DFT results

WBaF$_{6}$ in Fm$\bar{3}$m by LDA (remark: without LO-TO splitting) → top optical phonon 680 cm-1
HfSeH$_{2}$ in R$\bar{3}$m by r²SCAN+rVV10 → energy of formation -0.87 eV/atom
Ni$_{6}$VTa in Cmmm by r²SCAN → mean distance from V to its 12 nearest neighbours 2.519 Å
Al4P2AsSb in R3m by PBEsol → energy of formation -0.37 eV/atom
PbCsO$_{6}$I in P312 by r²SCAN → energy of formation -0.88 eV/atom
N in C2/c by rev-vdW-DF2 → shortest distance from N to its first shell of neighbours 1.109 Å, longest distance from N to its first shell of neighbours 1.109 Å
Ti3HfAl8 in P3m1 by MACE-MPA-0 (machine-learned potential) → bulk modulus 139 GPa
TlCu$_{4}$Mg in F$\bar{4}$3m by PBEsol (remark: without LO-TO splitting) → top optical phonon 298 cm-1
Ga$_{3}$ZnTi$_{2}$ in R$\bar{3}$m, using the Zr$_{2}$ZnGa$_{3}$ cell parameters by rev-vdW-DF2 → calculated band gap 0.00 eV
HgCdZn$_{2}$S$_{3}$Se in Amm2, biaxial ε$_{∥}$ = +1.5%, (100) plane by PBEsol → volume 23.1 Å³/atom
HgS in P4$_{2}$/mnm by r²SCAN → highest zone-centre vibration of the computed cell 291.9 cm⁻¹
CaLi$_{4}$N$_{2}$ in I4$_{1}$/amd by PBEsol → static permittivity 13.5
Cs2CoS2F in P-3m1, +0.75% uniaxial strain along [0001] by HSE06 → calculated band gap 2.22 eV
Sr$_{2}$CN$_{2}$F$_{2}$ in P$\bar{3}$m1, +0.5% strain applied along the [1$\bar{1}$00] axis by r²SCAN → energy relative to the unstrained cell 0.095 meV/atom, uniaxial stress, positive in tension 0.360 GPa
VSe in P6$_{3}$/mmc, uniaxial ε_[0001] = +2%, ε$_{⊥}$ = 0 by PBEsol+DMFT (remark: not the ground state) → largest lasting moment of a d shell in the paramagnet 2.965 μB, largest instantaneous moment of a d shell 3.110 μB
SrAgBi in P63mc by r²SCAN → volume 30.1 Å³/atom; vs experiment: SrAgBi (P63/mmc): volume = 29.10 Å³/atom (diffraction)